* trigonal magnesium fluoride (space group P-3m1, trigonal): HSE06@PBE calculated energy gap 9.0 eV; vs measured: MgF2 (P42/mnm): band gap = 12.4 eV (reflectance)
* trigonal ordered InP0.5Sb0.5 (space group P3m1, trigonal), P3m1 ordered phase, 38% dissimilar pairs: HSE03 calculated energy gap 0.0 eV